Calculated properties

* HfZrTaO6 [I4mm]: r2SCAN meta-GGA volume 10.6 Å³ per atom
* Hf2Cu2GaSiAs2 [P-4m2]: PET-OMat-S (machine-learned potential) volume 16.3 Å³ per atom
* BiGaIn₆ [P4/mmm, tetragonal]: BLYP volume 31.5 Å³ per atom
* As₇BiS₁₂ [Pm, monoclinic], -1.6% biaxial strain parallel to (010): PET-OMAD-S+D3(BJ) (machine-learned potential) (remark: doubtful: it relaxed to a cell whose proportions differ from the given one's by over 8%) volume 19.3 Å³ per atom
* AuIrMnV [Pmmm, orthorhombic]: DFT (PBEsol) (remark: doubtful) volume 13.9 Å³ per atom
* Pb2SeTe [P4/mmm]: DFT-LDA volume 30.5 Å³ per atom
* ZrSnS2Se2 [Cm], -3% biaxial strain in the (010) plane: PET-MAD-S 1.6 (machine-learned potential) volume 24.5 Å³ per atom
* Mn₂Sn₂Y [I4/mmm, tetragonal]: MACE-MPA-0 (machine-learned potential) (remark: not the ground state) volume 21.4 Å³ per atom
* Hf3TiCr2Si4 [Amm2], -1% uniaxial strain along [100]: DFT (PBEsol) volume 15.1 Å³ per atom
* Cd₂Mg₆S₅Te₃ [P3m1, trigonal], -0.5% biaxial strain parallel to (0001): SevenNet-0 (machine-learned potential) volume 27.5 Å³ per atom
* Hg₄SeTe₄Zn [R3m, rhombohedral], under uniaxial strain of -0.5% in the [0001] direction: Stillinger-Weber (force field) volume 31.3 Å³ per atom
* C3H3BrO2 [Cmc21], at 4 GPa: rVV10 volume 10.1 Å³ per atom; vs expt.: C3H3BrO2 (Cmc21) at ambient pressure: volume 12.01 Å³/atom (100 K, diffraction)
* Sb₂SiTe₄ [R3m, rhombohedral], R3m ordered phase, 30% dissimilar pairs: r²SCAN+rVV10 volume 30.4 Å³ per atom
* As₄Ga₅InP₂ [P3m1, trigonal]: N12 volume 22.4 Å³ per atom
* W2SSe3 [P3m1]: rev-vdW-DF2 volume 19.9 Å³ per atom
* K2CAs2 [C2/m]: HSE06 hybrid DFT volume 32.2 Å³ per atom
* Kr (krypton) [Fm3̄m, cubic]: optB86b-vdW volume 45.5 Å³ per atom
* C₄H₁₂Br₄CuN₂ [C2/c, monoclinic], external pressure of 6 GPa: r²SCAN+D3(BJ) volume 9.8 Å³ per atom
* ScHf3C2Te2 [P3m1]: MACE-MPA-0 (machine-learned potential) volume 17.6 Å³ per atom
* AlCoMn₂ [F4̄3m, cubic], -1.5% biaxial strain parallel to (110): N12 (remark: doubtful) volume 10.9 Å³ per atom
* ordered In₀.₈Ga₀.₂N [I4̄, tetragonal], +1.2% biaxial strain parallel to (001): PET-OMat-S+D3(BJ) (machine-learned potential) volume 14.9 Å³ per atom
* Nb2MnIn [P4/mmm], -0.5% biaxial strain in the (001) plane: r2SCAN meta-GGA volume 16.9 Å³ per atom
* GaLi₂MnSe₄ [P2/m, monoclinic], spin polarization neglected: DFT (PBEsol) volume 17.9 Å³ per atom
* Co₃Mn₂Pt₃ReV₃ [P1̄, triclinic], -1.5% biaxial strain parallel to (100): PET-OMat-S (machine-learned potential) volume 12.6 Å³ per atom